Calculated properties

HSE06 predicts that Sr9Bi3Ir8O36 (R3) has a calculated bandgap of 0.56 eV.
r²SCAN gives the (001) face of Sc3Hf2N5 (I4/mmm, No. 139) (slab: large) an E_ads of OH (r2SCAN) of -1.40 eV.
Experiment gives PdB2O4 (I-42d) a volume of 9.24 Å³/atom (diffraction). r²SCAN+rVV10 gives PdB2O4 (I-42d) a cell volume per atom of 9.2 Å^3/atom.
HSE06 gives Cs6Mg5RuBr18 (P-31m, No. 162) a calculated bandgap of 3.42 eV.
the study of a defect (r²SCAN, against HSE06's band edges) gives the point defect H_{i} in MgNb4O10 (P1, No. 1) a ΔE_f of the defect at midgap under optimal growth conditions for its formation of 0.54 eV.
r²SCAN gives K2Zn3H8 (Pc) a density of 2.47 g cm⁻³, an energy relative to the most stable decomposition products of 21 meV per atom and a cohesive energy of 2.07 eV per atom.
r²SCAN predicts that ZrReN3 (Cmcm, No. 63) has a magnetization M of 0.00 μB/atom.
r²SCAN gives the point defect V_{Bi}^× in BiFeCl4 (P4/nnc, No. 126) (Bi-rich) a formation energy of 0.50 eV.
r²SCAN predicts that the (001) face of Rb4La4Ta6ReSbO28 (P1, No. 1) has a surface energy per unit area of 0.26 J/m^2.
r²SCAN gives the (01-1) face of CuV2O6 (P-1, No. 2) an E_vac − E_VBM of 7.41 eV.
r²SCAN+rVV10 gives Cu(N2)(AsF6) (Pna21, No. 33) a formation enthalpy of -1.68 eV per atom.
r²SCAN gives the (102) face of Be2SiC2 (P42/nmc, No. 137) a surface energy per unit area of 1.60 J/m^2.
r²SCAN+rVV10 predicts that CsTbMgTe3 (Cmcm, No. 63) has a cell volume per atom of 37.3 Å^3/atom.
r²SCAN+U predicts that Mn11Ta4O21 (P-3c1, No. 165) has a formation enthalpy of -2.50 eV per atom.
r²SCAN gives Ca3TeO6 (R3, No. 146) an E_ST (electron) of 0.95 eV, a separation between the self-trapped electron level and the bottom of the conduction band of 2.67 eV and a self-trapping energy E_ST of an electron polaron on a metal or metalloid atom of 0.95 eV.
r²SCAN predicts that the (001) face of TiSiSe (P4/nmm, No. 129) (slab: large) has a ΔE_H* (r2SCAN) of 0.81 eV.